Computed values

Calculations on BaSnP2O8 (space group C2/m) (uniaxial strain ε = -1.5% along [010]) with vdW-DF-C09 yield an average volume per atom of 13.6 Å³ per atom. Experimentally, unstrained BaSnP2O8 (C2/m) has a volume of 14.13 Å³/atom (293 K, diffraction).

Calculations on ordered Cd0.5Hg0.5Se0.5Te0.5 (space group R3m) with PBE+D3 yield an average volume per atom of 32.2 Å³ per atom.

With PBEsol, we obtain for TiSnO4 (space group Pnc2) an average volume per atom of 11.3 Å³ per atom.

Calculations on zinc-blende FeN (space group F-43m) with optB88-vdW yield an average volume per atom of 9.5 Å³ per atom. As measured, it has a volume of 9.99 Å³/atom (diffraction).

Calculations on RhCo (space group R-3m) (at 8 GPa) with PET-OMat-S (machine-learned potential) yield an average volume per atom of 11.9 Å³ per atom.

With SevenNet-0 (machine-learned potential), we obtain for GeSnO3 (space group Pm-3m) an average volume per atom of 13.3 Å³ per atom.

With SevenNet-l3i5 (machine-learned potential), we obtain for ordered Sc0.5Al0.5N (space group R3m) (at 1.5 GPa) an average volume per atom of 12.6 Å³ per atom.

With MACE-MPA-0 (machine-learned potential), we obtain for Ba2SnTiO6 (space group P4/mmm) an average volume per atom of 13.8 Å³ per atom.

With LDA+U, we obtain for H2PtO2 (space group P-3m1) an average volume per atom of 8.2 Å³ per atom.

With PBEsol, we obtain for ZrOS (space group P213) an average volume per atom of 15.4 Å³ per atom. Measurements on it find a volume of 15.40 Å³/atom (diffraction).

With SevenNet-0 (machine-learned potential), we obtain for SmLa (space group Pm-3m) an average volume per atom of 35.6 Å³ per atom.

With PBE, we obtain for 3C-SiC ((001)-plane biaxial strain: +1%) an average volume per atom of 10.6 Å³ per atom. As measured, unstrained SiC (F-43m) has a volume of 10.35 Å³/atom (diffraction).